1. Ti4Ge3Si (space group P2_1/m, No. 11): DFT-r2SCAN average volume per atom 16 A^3/atom
2. In3Te4 (space group C2/m, No. 12): DFT-r2SCAN average volume per atom 32 A^3/atom
3. zircon-type lutetium orthophosphate (space group I4_1/amd, No. 141): DFT-r2SCAN average volume per atom 12 A^3/atom [measured: volume = 11.40 Å³/atom (diffraction)]
4. Sc3Sb2As (space group Immm): DFT-r2SCAN average volume per atom 24 A^3/atom
5. Ti3IrO (space group Cmcm, No. 63): vdW-DF-cx average volume per atom 13 A^3/atom
6. Li2Pd3B (space group P4332): DFT-r2SCAN average volume per atom 13 A^3/atom [measured: volume = 12.83 Å³/atom (diffraction)]
7. K3Nb8O10F4 (space group P4mm): DFT-r2SCAN average volume per atom 15 A^3/atom
8. Ti4Al3 (space group P6/mmm): DFT-r2SCAN average volume per atom 16 A^3/atom
9. BaIn2Bi (space group Cmcm, No. 63): DFT (LDA) average volume per atom 30 A^3/atom
10. Sr3InIrO6 (space group R-3c): DFT-r2SCAN average volume per atom 14 A^3/atom
11. KCu2NbS4 (space group Ama2): DFT-r2SCAN average volume per atom 24 A^3/atom
12. YZr3N4 (space group Pm-3m, No. 221): DFT-r2SCAN average volume per atom 13 A^3/atom